DFT results

When TiF2Br2 in Cmmm (+1.6% biaxial strain in the (010) plane, other dimensions held) is calculated with PBE+D3(BJ) (remark: without LO-TO splitting), the top optical phonon is 397 cm-1.
When ordered W0.5Mo0.5S2 in P-6m2 is calculated with r2SCAN+D3(BJ) (remark: without LO-TO splitting), the top optical phonon is 474 cm-1.
We ran PET-OMat-S (machine-learned potential) on a nanosheet of WSeTe (+1% equibiaxial in-plane strain) (remark: without LO-TO splitting) and found that its top optical phonon is 272 cm-1.
When lanthanum dicarbide in I4/mmm (lattice fixed to that of YC2) is calculated with DFT (r2SCAN) (remark: without LO-TO splitting), the top optical phonon is 1790 cm-1.
We ran GFN1-xTB (tight binding) on ZrSi5N8 in Pm (remark: without LO-TO splitting) and found that its top optical phonon is 948 cm-1.
When boron nitride in P-6m2 ((0001)-plane biaxial strain: +1.5%) is calculated with r2SCAN+rVV10 (remark: without LO-TO splitting), the top optical phonon is 1286 cm-1. As measured, unstrained BN (hexagonal, AA' stacking, P63/mmc) has a highest zone-centre phonon of 1366 cm⁻¹ (Raman spectroscopy).
We ran DFT (r2SCAN) on AlCuC2O6 in R-3 (remark: without LO-TO splitting) and found that its top optical phonon is 1433 cm-1.
We ran PET-OMAD-S (machine-learned potential) on AlRu2Nb in P4/mmm (strained +6.75% in shear between [110] and [001]) (remark: without LO-TO splitting) and found that its top optical phonon is 386 cm-1.
We ran DFT-PBEsol on cubic perovskite barium stannate (initial space group P4mm) (remark: without LO-TO splitting) and found that its top optical phonon is 605 cm-1. Experiment gives it a highest zone-centre phonon of 723 cm⁻¹ (cubic perovskite, single crystal, LO3 mode, flux-grown, far-IR spectroscopy).
We ran MACE-MPA-0 (machine-learned potential) on ordered Cd0.5Zn0.5S0.75Se0.25 in P3m1 ((0001)-plane biaxial strain: +0.5%) (remark: without LO-TO splitting) and found that its top optical phonon is 303 cm-1.
We ran DFT-PBEsol on Cd2SSe in R3m (-3% biaxial strain in the (0001) plane, other dimensions held) (remark: without LO-TO splitting) and found that its top optical phonon is 290 cm-1.
When Ga7AlSb2As6 in R3 is calculated with PET-OMAD-S (machine-learned potential) (remark: without LO-TO splitting), the top optical phonon is 311 cm-1.